formula & space group & case & method & remark & result & experiment \\
\hline
Pb$_{3}$P$_{4}$ & P$\bar{4}$3m, No. 215 & - & PET-OMat-S (machine-learned potential) & - & min. optical phonon freq. at Γ (imag. as negative) 71.70 cm⁻¹ & - \\
CaBiO$_{3}$ & R3, No. 146 & - & r2SCAN+D3(BJ)-ATM & - & E$_{form}$ -2.06 eV atom⁻¹ & - \\
zinc blende HgTe & - & under 1 GPa & AM05 & - & volume 34.5 Å³ per atom & HgTe (F-43m) at ambient pressure: volume 33.85 Å³/atom (diffraction) \\
PdCuAsSe & P4/nmm & - & OFR2 & - & E$_{form}$ -0.07 eV atom⁻¹ & - \\
Sc$_{2}$RuCd$_{2}$ & I4/mmm, No. 139 & - & DFT-PBEsol & without LO-TO splitting & highest-frequency Γ mode without LO–TO splitting 290 cm⁻¹ & - \\
MgZr$_{2}$Rh & P4mm, No. 99 & under 3 GPa & MS0 & - & calculated band-gap energy 0.00 eV & - \\
TiRh & Cmmm, No. 65 & - & DFT-PBEsol & - & E$_{form}$ -0.76 eV atom⁻¹ & TiRh (phase not stated): formation enthalpy -143 kJ/mol (calorimetry at 1400 K, high-temperature mixing calorimetry) \\
Na2MgSnSe4 & I-4 & - & PET-OMAD-S (machine-learned potential) & doubtful: it relaxed to a cell whose proportions differ from the given one's by over 8%; without LO-TO splitting & highest-frequency Γ mode without LO–TO splitting 298 cm⁻¹ & - \\
CaReBr$_{5}$Cl & P1, No. 1 & lattice parameters set to CaMnBr$_{5}$Cl values & r2SCAN+rVV10 & - & highest spin magnetic moment among all atomic sites 2.063 Bohr magnetons & - \\
Hf$_{4}$PbGeAs$_{6}$ & I$\bar{4}$2m, No. 121 & - & DFT (LDA) & - & E$_{form}$ -0.64 eV atom⁻¹ & - \\
Mg$_{2}$CdZnSe$_{4}$ & I$\bar{4}$2m, No. 121 & - & DFT-PBEsol & - & electron effective mass m* 0.13 m_0 & - \\
VFe2Rh & I4/mmm & - & DFT (r2SCAN) & doubtful & volume 12.9 Å³ per atom & - \\
NaAsS$_{2}$ & C2/c, No. 15 & - & hybrid DFT (HSE06) & - & calculated minimum direct band gap 1.959 eV & NaAsS2 (P21/c): band gap 2.23 eV \\
CNH$_{6}$F & R3m, No. 160 & (0001) biaxial strain, ε = +1% & HSE06+BSE & - & lowest direct exciton binding energy 2.018 eV; lowest bright exciton energy 6.444 eV; refractive index at 589 nm including excitonic effects 1.498 & - \\
roquesite (CuInS$_{2}$) & - & (001) biaxial strain, ε = +1.5% & HSEsol & - & calculated band-gap energy 1.05 eV & unstrained CuInS2 (I-42d): band gap 1.53 eV (bulk) \\
BaMoO$_{4}$ & P2$_{1}$/m, No. 11 & - & PET-OMAD-S (machine-learned potential) & - & Debye temperature from elastic wave velocities 220.7 K & BaMoO4 (I41/a): Debye temperature 295 K (calorimetric, relaxation calorimetry at very low temperatures) \\
Ba$_{2}$TlTaO$_{6}$ & Fm$\bar{3}$m, No. 225 & - & DFT (r2SCAN) & - & E$_{form}$ -2.67 eV atom⁻¹ & - \\
InGaAsSb & Cc, No. 9 & - & hybrid DFT (HSE06) & - & E$_{form}$ -0.31 eV atom⁻¹ & - \\
BaMgCu & P$\bar{6}$m2, No. 187 & - & DFT (r2SCAN) & - & in-plane ρλ product 16.76 10⁻¹⁶ Ω m²; ρλ figure of merit for c-axis transport 21.52 10⁻¹⁶ Ω m² & - \\
Co$_{2}$WSi$_{2}$ & Fmmm, No. 69 & - & mBEEF & - & calculated band-gap energy 0.00 eV & - \\
ZrTiNSe & R3m, No. 160 & - & LDA (VWN) & - & density of states N(E) averaged over approximately E$_{F}$ ± 0.2 eV 0.564 states/eV per atom; mean Fermi speed 4.052 10⁵ m/s & - \\
TaRhGe & F$\bar{4}$3m, No. 216 & - & PET-OMat-S (machine-learned potential) & - & E$_{form}$ -0.52 eV atom⁻¹ & - \\
LiAlO$_{2}$ & P4$_{1}$2$_{1}$2, No. 92 & - & r2SCAN+D3(BJ)-ATM & - & volume 10.3 Å³ per atom & volume 10.43 Å³/atom (345 K, diffraction) \\
YTaB$_{4}$ & P6/mmm, No. 191 & lattice parameters set to YVB$_{4}$ values & DFT-PBEsol & - & calculated band-gap energy 0.00 eV & - \\